DFT results

Ru1 Zn15 (P-6m2, No. 187)
functional: r²SCAN
absorption of a small sphere in water (400 to 700 nm): 8.5 μm²/μm³
absorption of a small sphere in water (700 to 1350 nm): 4.1 μm²/μm³

ordered ScI0.5Br1.5 (C2/m, No. 12)
functional: r²SCAN+rVV10
electron mass within layers: 2.0 m_e
electron density of states mass: 6.7 m_e
effective density of conduction states at 300 K: 4.4e+20 per cm³
distance to the next conduction band of its spin: 0.06 eV
hole mass: 3.8 m_e
hole mass within layers: 3.4 m_e

Ba1 Be1 Cl4 (Pnna, No. 52)
functional: HSE06
calculated least direct gap: 6.88 eV
calculated band gap with spin-orbit coupling: 6.88 eV

Ga2 Ir3 Ti1 (P4/mmm, No. 123)
functional: r²SCAN
electrons per atom (filled shells, Ga 4p): 2.2
band centre from the Fermi level (filled shells, Ga 4p): -5.22 eV

Y3BiO6 (R-3)
functional: r²SCAN
hole mass (in the ab plane): 3.6 m_e
hole mass (along c): 1.5 m_e

Fe4 Hf1 Mn1 (F-43m, No. 216)
functional: r²SCAN
states at Fermi level with spin-orbit coupling: 0.61 per eV per atom
cohesive energy with spin-orbit coupling: 4.74 eV/atom

RhV2S6 (C2/m)
functional: r²SCAN+rVV10
colour CIELAB (L*): 69
colour CIELAB (a*): -1
colour CIELAB (b*): 0.00
colour CIELAB (C*): 1

Hf6 In1 Mg1 (P4/mmm, No. 123)
functional: r²SCAN
states at Fermi level with spin-orbit coupling: 0.89 per eV per atom

C2H6N3O4PS (Cc, No. 9)
functional: r²SCAN+rVV10
volume: 10 Å³ per atom
observed: volume = 10.65 Å³/atom (120 K, diffraction)

Li3Ag5F8 (R-3m)
functional: r²SCAN
energy above hull: 71 meV/atom
cohesive energy: 3.47 eV/atom
density: 6.02 g/cm³

Ag2 F7 Fe1 Mg1 (Imma, No. 74)
functional: HSE06
calculated band gap: 3.5 eV

As3 Ni4 Sn1 (Imm2, No. 44)
functional: r²SCAN
plasma frequency: 5.25 eV
rms Fermi velocity: 6.25 ×10⁵ m/s
resistivity times mean free path: 11.7 ×10⁻¹⁶ Ω m²
lowest plasma frequency: 4.65 eV
highest plasma frequency: 5.69 eV
resistivity times mean free path along best axis: 10.3 ×10⁻¹⁶ Ω m²

As2 Ru3 Ti2 (R3m, No. 160)
functional: r²SCAN
energy of formation: -0.7 eV per atom

Ga1 K3 Sb2 (Ibam, No. 72)
functional: r²SCAN+rVV10
mean Bader basin volume (K): 26.3 Å³
mean Bader basin volume (Ga): 20.3 Å³
mean Bader basin volume (Sb): 60.5 Å³

B4 Ir4 Mg1 (P42/n, No. 86)
functional: r²SCAN
nearest neighbours (B–B): 1.83 Å
nearest neighbours (Ir–B): 2.10 Å
nearest neighbours (Mg–B): 2.52 Å

Ag2Au6Sb (C2/m)
functional: r²SCAN
interband ε2 (0.5 eV): 108
interband ε2 (0.75 eV): 59
interband ε2 (1 eV): 44
interband ε2 (1.25 eV): 34
interband ε2 (1.5 eV): 27
interband ε2 (2 eV): 14

Ag3 Al4 Au1 Sr2 (P-4m2, No. 115)
functional: r²SCAN
permittivity at 633 nm (ε1): -13
permittivity at 633 nm (ε2): 14

Bi1 Ce1 Na2 S4 (P2/m, No. 10)
functional: r²SCAN
magnetisation: 0.060 T

La3PtSi3 (Imm2)
functional: r²SCAN
nearest neighbours (Pt–Si): 2.38 Å
nearest neighbours (Si–Si): 2.51 Å
nearest neighbours (La–Pt): 3.13 Å
nearest neighbours (La–Si): 3.15 Å

La1 Ni2 Pt1 (R-3m, No. 166)
functional: r²SCAN with spin–orbit coupling
magnetic anisotropy constant: 0.45 MJ/m³
magnetic anisotropy energy: 0.093 meV per magnetic atom
spin magnetisation: 0.08 T

C16H22O14P4Pr2 (P-1, No. 2)
functional: r²SCAN+rVV10
electrons per atom (filled shells, Pr 5d): 1.1
band centre from the valence band top (filled shells, Pr 5d): -4.05 eV
electrons per atom (filled shells, H 1s): 0.6
band centre from the valence band top (filled shells, H 1s): -5.80 eV
electrons per atom (filled shells, C 2p): 3.0
band centre from the valence band top (filled shells, C 2p): -4.51 eV

Pd8In2S (P4/mmm)
functional: r²SCAN
shear modulus: 49.3 GPa
Young's modulus: 134 GPa
Poisson ratio: 0.36
density: 10.6 g/cm³
hydrostatic bulk modulus: 158 GPa
universal anisotropy index: 0.33

Br8 Sr2 Tl1 Y1 (P2/m, No. 10)
functional: r²SCAN
r2SCAN gap without the coupling: 3.74 eV

Ge1 Sc1 Y1 (P-62m, No. 189)
functional: r²SCAN
interband ε2 (0.5 eV): 18
interband ε2 (0.75 eV): 15
interband ε2 (1 eV): 14
interband ε2 (1.25 eV): 13
interband ε2 (1.5 eV): 15
interband ε2 (2 eV): 16